First-principles data

| Crystal | Symmetry | experimental value | Theory | Volume [A^3/atom] |
|---|---|---|---|---|
| YScIrAg | F-43m | - | r2SCAN meta-GGA | 19.8 |
| CoMnTe | F-43m | - | r2SCAN meta-GGA | 16.6 |
| Mg8Ag6In | R-3, no. 148 | - | r2SCAN meta-GGA | 20.9 |
| Ca2Mg3In5 | Ibam, no. 72 | - | r2SCAN meta-GGA | 26.6 |
| NaBa4P3O | I4/mcm, no. 140 | - | r2SCAN+rVV10 | 28.0 |
| Hf8C4N | R-3m, no. 166 | - | r2SCAN meta-GGA | 15.0 |
| LuRuB2 | Pnma, no. 62 | volume 11.93 Å³/atom (diffraction) | r2SCAN meta-GGA | 11.9 |
| La2Mn3Cu9As7 | P-6, no. 174 | volume 16.37 Å³/atom (173 K, diffraction) | r2SCAN meta-GGA | 16.3 |
| Rb2PoAt6 | I4/m, no. 87 | - | r2SCAN+rVV10 | 46.6 |
| Ta4Mn2Si5 | Ibam | - | r2SCAN meta-GGA | 14.3 |
| Ba2EuIrO6 | C2/m, no. 12 | - | r2SCAN meta-GGA | 15.1 |
| TlCuTiF6 | P-31c, no. 163 | - | r2SCAN meta-GGA | 17.1 |
| Ba2AcMoO6 | P2_1/c, no. 14 | - | r2SCAN+U | 16.6 |
| Tl2SrTe2 | R-3m | - | r2SCAN+rVV10 | 36.0 |
| Ti4TaIr | C2/m, no. 12 | - | r2SCAN meta-GGA | 16.3 |
| FrKMnBr4 | P2_1/m, no. 11 | - | r2SCAN+U+rVV10 | 35.6 |
| ZrAgAu6 | C2/m, no. 12 | - | r2SCAN meta-GGA | 17.9 |
| LaYNpO6 | P-31c | - | r2SCAN meta-GGA | 15.8 |
| La4PdAg | P4/mcc, no. 124 | - | r2SCAN meta-GGA | 30.6 |
| TlAgB2Br8 | R-3 | - | r2SCAN+rVV10 | 26.4 |
| BaTcF6 | R-3, no. 148 | - | r2SCAN meta-GGA | 14.3 |
| ErBe3P3 | R-3, no. 148 | - | r2SCAN meta-GGA | 16.0 |
| Tl2Nb3Br9 | C2/m, no. 12 | volume 28.82 Å³/atom (diffraction) | r2SCAN+rVV10 | 28.6 |
| Fe2PuCl8 | C2/m | - | r2SCAN+U+rVV10 | 26.9 |
| Ti2Fe2CoRhGa2 | P-4m2, no. 115 | - | r2SCAN meta-GGA | 12.5 |
| BaFeOsP2 | I-4m2, no. 119 | - | r2SCAN meta-GGA | 19.3 |
| ZrTi2Ga | P4/mmm, no. 123 | - | r2SCAN meta-GGA | 17.9 |
| TmMn4Al8 | I4/mmm, no. 139 | - | r2SCAN meta-GGA | 15.3 |
| BaCa2Zn2Ga2 | R-3m | - | r2SCAN meta-GGA | 26.8 |
| SrZnPdF6 | P312, no. 149 | - | r2SCAN meta-GGA | 15.0 |
| Ca2MgAsP | Cmc2_1, no. 36 | - | r2SCAN meta-GGA | 24.3 |
| YNiCuSn | F-43m, no. 216 | - | r2SCAN meta-GGA | 17.2 |